According to DFT (PBEsol), an ultrathin sheet of GeBi2Te4 has a VBM depth below vacuum of 5.25 eV.
According to r2SCAN meta-GGA, cubic Ba3GeSe4 (#221) (remark: doubtful: it includes the strain energy of another functional's geometry) has an enthalpy of formation of -1.64 eV per atom.
According to DFT (PBEsol), Sc2BN3 (P4/mmm) has a cell volume per atom of 10.1 Å³ per atom.
According to DFT (PBE), an ultrathin sheet of yttrium triiodide has an electron affinity χ of 3.48 eV.
At the DFT (PBE) level, tetragonal MnFe2Ni9 intermetallic (#123) ((001) biaxial strain, ε = +0.5%) shows a magnetic moment of 1.20 Bohr magnetons per atom.
According to PET-OMat-S (machine-learned potential), tetragonal WNiCuAl intermetallic (#99) has a cell volume per atom of 13.0 Å³ per atom.
According to rVV10, rhombohedral vanadium trichloride (#148) ((0001) biaxial strain, ε = +1.5%) (remark: not the ground state) has a strain along the (0001) plane normal of -0.656 %.
According to DFT (PBEsol), B3 zinc monoxide (remark: without LO-TO splitting) has an ω_max(Γ) of 384 cm-1. In experiments on ZnO (P63mc), the highest zone-centre phonon is 552 cm⁻¹ (the silent B1 mode, at 10 K, by inelastic neutron scattering, on a single crystal).
At the r2SCAN meta-GGA level, trigonal Y3Cr5GeO14 (#143) shows a magnetic moment of 0.65 Bohr magnetons per atom.
According to HSE06@PBE, hexagonal cadmium(II) telluride (#186) has a computed lowest direct band-gap energy E_dir of 1.516 eV. Experiment gives CdTe (sphalerite, F-43m) a band gap of 1.5 eV (at Γ).
At the SevenNet-0 (machine-learned potential) level, TaNbCo6 (P4/mmm) (+1.2% biaxial strain in the (100) plane) shows a cell volume per atom of 12.2 Å³ per atom.
According to DFT (PBEsol), 2H delafossite copper aluminum dioxide (+2.4% biaxial (0001) strain at constant perpendicular cell length) has a ΔE vs. the undeformed cell of 12.06 meV atom⁻¹ and an average in-plane stress (tensile positive) of 8.099 GPa.
At the DFT (PBEsol) level, dhcp aluminium (remark: without LO-TO splitting) shows an ω_max(Γ) of 323 cm-1.
At the DFT (PBEsol) level, rhombohedral cadmium manganese telluride Cd3Mn2Te5 (#166) (uniaxial ε_[11-20] = +2.25%, ε⊥ = 0) (remark: not the ground state) shows a computed electronic band gap of 0.00 eV.
At the GFN1-xTB (tight binding) level, 2H-gallium monophosphide ((0001) biaxial strain, ε = -1.5%) shows a cell volume per atom of 22.0 Å³ per atom. Measurements on unstrained GaP (F-43m) find a volume of 20.24 Å³/atom (diffraction).
At the DFT-LDA level, bcc metallic silver shows a cell volume per atom of 16.4 Å³ per atom. In experiments on Ag (Fm-3m), the volume is 17.05 Å³/atom (293 K, diffraction).
According to rev-vdW-DF2, hexagonal BeAl intermetallic (#187) (external pressure of 4 GPa) has a DOS near EF (about ±0.2 eV) of 0.390 states/eV per atom and a mean magnitude of the group velocity on the Fermi surface of 11.39 10⁵ m/s.
At the revPBE+D3(BJ) level, tetragonal zinc indium telluride (#82) (+1% biaxial (001) strain at constant perpendicular cell length) shows a computed lowest direct band-gap energy E_dir of 1.069 eV. In the lab, unstrained ZnIn2Te4 (I-4) shows a smallest direct gap of 1.87 eV (reflectivity).
At the DFT (PBE) level, tetragonal lead silicide PbSi9 (#82) shows a Debye temperature (elastic) of 463.3 K.
According to DFT (PBE), trigonal Fe3SSe2 (#156) has an enthalpy of formation of -0.09 eV per atom.
At the DFT (PBE) level, hexagonal tantalum niobium nitride TaNb3N4 (#187) ((0001) biaxial strain, ε = -0.75%) shows a DOS near EF (about ±0.2 eV) of 0.089 states/eV per atom, a ΔE vs. the undeformed cell of 3.106 meV atom⁻¹ and an average in-plane stress (tensile positive) of -5.784 GPa.
According to HSE06@PBE, a sheet of Sn2SSe has an electron affinity χ of 3.12 eV.
According to r2SCAN meta-GGA, tetragonal rutile tin(IV) oxide has a GH of 98.18 GPa and an E_Hill of 254.4 GPa. Experiment gives it a shear modulus of 101.7 GPa and a Young's modulus of 263 GPa (298 K).
According to MACE-MPA-0 (machine-learned potential), In2AlAs3 (Pm) (-1.2% uniaxial strain along [100]) has a ΔE vs. the undeformed cell of 0.799 meV atom⁻¹ and a uniaxial stress (tension positive) of -0.777 GPa.